DFT results

Calculations on hexagonal SnNb3S6 (P6322) with DFT-PBE yield a calculated energy band gap of 0.00 eV.
With r2SCAN+rVV10, we obtain for orthorhombic RbFe2S3 (Cmcm) a density ρ of 3.52 g cm⁻³, an E_compound − E_competing phases of -43 meV/atom and a cohesive energy of the solid of 4.24 eV atom⁻¹.
With DFT-r2SCAN, we obtain for monoclinic LiLa(CN2)2 (P21/m) a density ρ of 3.46 g cm⁻³, an E_compound − E_competing phases of 14 meV/atom and a cohesive energy of the solid of 5.85 eV atom⁻¹.
Calculations on Dy2Ga5Ge7 (P1) with DFT-r2SCAN yield a density ρ of 6.33 g cm⁻³, an E_compound − E_competing phases of 92 meV/atom and an electronic DOS g(EF) of 0.25 per eV per atom.
Calculations on tetragonal HfVMoN (P4/nmm) with DFT-r2SCAN yield a largest atomic magnetic moment of 1.03 Bohr magnetons, a saturation magnetization of 0.28 T, an absolute spin polarisation at the Fermi level of 17 % and an E(lowest non-FM order) − E(FM) of 41.5 meV per magnetic atom.
With r2SCAN+rVV10, we obtain for trigonal CaBeZnAs2 (P3m1) a formation enthalpy of -0.74 eV atom⁻¹.
With DFT-r2SCAN, we obtain for cubic SrVO3 (Pm-3m) a density ρ of 5.47 g cm⁻³, a cohesive energy of the solid of 6.04 eV atom⁻¹ and an electronic DOS g(EF) of 0.273 per eV per atom.
With DFT-r2SCAN, we obtain for monoclinic Hg2PuF8 (C2) (remark: the magnetic order is undecided) a magnetic moment of 0.36 μB/atom.
Calculations on cubic LiZrPdTl (F-43m) with r2SCAN with spin-orbit coupling yield a valence-band-edge spin splitting calculated with r²SCAN of 12 meV, a r2SCAN spin splitting at the conduction band minimum of 21 meV, a Rashba coupling strength αR at the bottom of the conduction band in r2SCAN of 0.38 eV Å, a uniaxial spin fraction at the CB edge (r2SCAN) of 50 % and an overall uniaxial spin fraction at the conduction band minimum in r²SCAN of 33 %.
Calculations on orthorhombic Co3Ni (Pnma) with DFT-r2SCAN yield an atomic volume of 10.6 Å3/atom.
As measured, NaVO3 (Cc) has a volume of 13.74 Å³/atom (diffraction). Calculations on rhombohedral NaVO3 (R-3) with DFT-r2SCAN yield an atomic volume of 11.3 Å3/atom.
Measurements on WO2Cl2 (Cc) find a band gap of 2.8 eV (UV-vis diffuse reflectance). Calculations on monoclinic WO2Cl2 (Cc) with r2SCAN+rVV10 yield a calculated minimum vertical gap between the valence and conduction bands of 2.47 eV.